Calculated properties

Task: estimate the DFT-PBEsol result for Tl6Co5Mn (No. 65) ((001)-plane biaxial strain: +1%).
Answer: a 4.497 Å, unit-cell parameter b 13.75 Å, lattice constant c 6.331 Å, theoretical density 13.37 g/cm^3, ⟨d_NN⟩ 2.718 Å and smallest first-neighbour distance of cobalt 2.670 Å

Q: What does r2SCAN+D3(BJ) give for C4H5N3O2 (No. 1) (at 1 GPa)?
A: The volume is 8.8 Å³/atom.
Experiment gives C4H5N3O2 (P1) at ambient pressure a volume of 9.69 Å³/atom (105 K, diffraction).

Q: What does MS1 give for Al3AuIn3Ge2 (No. 189) ((10-10)-plane biaxial strain: +1.2%)?
A: The computed bandgap energy is 0.00 eV.

Task: estimate the PET-OMAD-S (machine-learned potential) result for Ga2ZnSeTe3 (No. 5).
Answer: volume 28.1 Å³/atom

Q: What does DFT-PBEsol give for NaInPH (P63mc)?
A: The computed bandgap energy is 1.39 eV.

Task: estimate the hybrid DFT (HSE06) result for PtHfS2Se2 (No. 8) (fixed HfSnS2Se2 cell).
Answer: computed bandgap energy 1.07 eV

Q: What does hybrid DFT (HSE06) give for TiMg6O8 (No. 225)?
A: The strong-absorption onset (α = 10 μm⁻¹) is 5.617 eV, the optical reflectance for 589 nm light is 7.768 %, the 589 nm refractive index is 1.773, the extinction coefficient at 589 nm is 0.000, the 193 nm refractive index is 2.079 and the extinction coefficient at 193 nm is 0.135.

Task: estimate the GW (G0W0 from r2SCAN) result for Al2ZnSe4 (No. 166).
Answer: computed E_g (direct) 2.442 eV
Experimentally, Al2ZnSe4 (I-4) has a band gap of 3.52 eV (13 K, optical energy gap).